compound	symmetry	theory	remark	result	measured
hexagonal Ti5Ge3	P63/mcm	r2SCAN+D4	-	a-axis length 7.534 Å; length of lattice vector c 5.180 Å	a = 7.556, c = 5.223 Å (polycrystal, powder XRD)
orthorhombic K2CuNbS4	Fddd	B3LYP	-	heat of formation -1.3 eV atom⁻¹	-
rock-salt LiI	-	revPBE+D3	-	static relative permittivity 12	static permittivity = 16.85
tetragonal PbBrF	P4/nmm	PBE0	-	elastic stiffness c33 18.7 GPa; elastic stiffness c44 16.3 GPa; elastic stiffness c66 27.3 GPa	-
trigonal Mn4Nb2O9	P-3c1	HSE06+D3	D3 may have made this false	calculated E_gap 3.5 eV	-
cubic Lu2O3	-	vdW-DF2	-	G (polycrystalline average) 67.5 GPa; aggregate Young's modulus 174 GPa; polycrystalline Poisson's ratio ν 0.292; elastic stiffness c11 217 GPa; elastic stiffness c12 101 GPa; elastic stiffness c13 101 GPa	shear modulus = 69.31 GPa (Mn2O3 type, polycrystal, 293 K, 96% dense, resonance), Young's modulus = 204 GPa (powder, sonic resonance), Poisson's ratio = 0.287 (Mn2O3 type, polycrystal, 293 K, 96% dense, resonance)
calcite-type ZnCO3	-	B3LYP	-	cell volume per atom 10 A^3/atom	volume = 9.39 Å³/atom (diffraction)
wurtzite ZnS	P63mc	DFT (PBE)	-	bulk modulus K 69 GPa	bulk modulus = 76 GPa (single crystal)
calcite-type GaBO3	R-3c	DFT (r2SCAN)	-	cell volume per atom 9 A^3/atom	volume = 8.53 Å³/atom (100 K, diffraction)
γ′-Ni3Al	-	OFR2	-	cell volume per atom 11 A^3/atom	-
fluorite CdF2	Fm-3m	LAK	-	elastic stiffness c33 194 GPa; elastic stiffness c44 28.1 GPa; elastic stiffness c66 28.1 GPa	C44 = 21.8 GPa
Ba5(BO3)3F	Pnma	optB86b-vdW	-	cell volume per atom 16 A^3/atom	volume = 16.12 Å³/atom (293 K, diffraction)
alpha-Sc	-	hybrid DFT (HSE06)	-	a-axis length 3.294 Å; length of lattice vector c 5.340 Å	a = 3.31, c = 5.26 Å (hcp, 298 K)
monoclinic NbPt3	P21/m	DFT (r2SCAN)	-	heat of formation -0.7 eV atom⁻¹	-
2H-SnS2	P-3m1	PET-MAD (a learned potential that was trained on r2SCAN), at its own relaxed structure and not DFT's	-	heat of formation -0.5 eV atom⁻¹	formation enthalpy = -153.6 kJ/mol, or -0.5307 eV/atom (hexagonal, 298.15 K)
rhombohedral Ce15B8N25	R-3c	r2SCAN+D4	-	net spin moment 0.2 μ_B/atom	-
perovskite KNiF3	Pm-3m	r2SCAN0	-	heat of formation -3.0 eV atom⁻¹	-
tetragonal LiYF4	-	r2SCAN+rVV10	-	calculated min. direct gap 8.93 eV	optical gap = 10.7 eV (single crystal, reflection spectra)
rhombohedral LiNbO3	R3c	r2SCAN0	-	a-axis length 5.106 Å; length of lattice vector c 13.777 Å	a = 5.138, c = 13.848 Å (diffraction)
full-Heusler Ni2MnSn	-	PBE+D3	-	spin moment per Ni atom 0.24 μB; spin moment per Mn atom 3.47 μB	-
monoclinic CdP4	P21/c	DFT (LDA)	-	cell volume per atom 20 A^3/atom	volume = 20.67 Å³/atom (diffraction)
LiSrAlF6	P-31c	AM05	-	a-axis length 5.122 Å; length of lattice vector c 10.266 Å	a = 5.084, c = 10.21 Å (LiCaAlF6 type)
monoclinic ZnWO4	-	r2SCANh	-	NAC-corrected ω_max at Γ 922 cm⁻¹	-
orthorhombic CsYCdSe3	Cmcm	PBE0	-	a-axis length 4.279 Å; b 16.239 Å; length of lattice vector c 11.170 Å	a = 4.239, b = 15.819, c = 11.064 Å (153 K, diffraction, on the paper's own axes)
TlAsSe2	P21/c	HSE06+D3	-	heat of formation -0.2 eV atom⁻¹	-
cubic Ni2MnGa	Fm-3m	revPBE	-	a-axis length 5.849 Å	a = 5.796 Å (L21, polycrystal, 298 K, X-ray diffraction)
hauerite (MnS2)	Pa-3	r2SCAN+D3	D3 may have made this false; in its own antiferromagnetic order	net spin moment 0.0 μ_B/atom	-
rock-salt HfN	-	r2SCAN+D4	-	cell volume per atom 12 A^3/atom	volume = 11.53 Å³/atom (diffraction)
orthorhombic Cs2CdSn3Se8	P212121	DFT (r2SCAN)	-	calculated min. direct gap 1.70 eV	band gap = 2.16 eV (orthorhombic)
NaMgF3	Pnma	PBEsol, Reuss's bound at 300 K, on the crystal relaxed again in that	-	bulk modulus K 65 GPa	bulk modulus = 75.7 GPa (orthorhombic perovskite, 298 K, adiabatic, isotropic average)
delta-MoN	P63mc	OFR2	-	cell volume per atom 10 A^3/atom	volume = 10.01 Å³/atom (diffraction)
rhombohedral CrBr3	-	r2SCAN+U+rVV10	the highest polar mode's	transverse optical phonon frequency at the Γ point 306 cm⁻¹	-